Task: estimate the r2SCAN+U result for TiV2O6 [I4/mmm].
Answer: E_form -2.44 eV atom⁻¹

Q: What does r2SCAN+rVV10 give for LaW2As5 [P-1]?
A: The E_form is -0.36 eV atom⁻¹.

Task: estimate the r²SCAN result for NbCrC2 [R-3m].
Answer: E_form -0.26 eV atom⁻¹

Task: estimate the r2SCAN+rVV10 result for Cu3AsP [P42/nmc].
Answer: E_form 0.04 eV atom⁻¹

Q: What does r²SCAN give for SrSb2Te4 [Pnma]?
A: The E_form is -0.62 eV atom⁻¹.

Q: What does r2SCAN+U give for Cu2VO3 [P1]?
A: The E_form is -1.48 eV atom⁻¹.

Q: What does r²SCAN give for Cr6Ga2GeCN2 [Cmcm]?
A: The E_form is -0.33 eV atom⁻¹.

Q: What does r²SCAN give for CuGa3O5 [Pnma]?
A: The E_form is -1.79 eV atom⁻¹.

Task: estimate the r²SCAN result for PdGa [Pnma] (nonmagnetic calculation).
Answer: E_form -0.56 eV atom⁻¹
In experiments on PdGa (P213), the formation enthalpy is -143 kJ/mol (give or take 0.024, by high-temperature direct synthesis calorimetry).

Q: What does r2SCAN+U give for CoHf2O5 [Cmc2_1]?
A: The E_form is -3.09 eV atom⁻¹.

Task: estimate the r2SCAN+U result for BaW2O6 [C2/m].
Answer: E_form -2.47 eV atom⁻¹

Task: estimate the r²SCAN result for Ba8Sc2Cr4Hf5Ge2V2O20 [P4/mmm].
Answer: E_form -2.86 eV atom⁻¹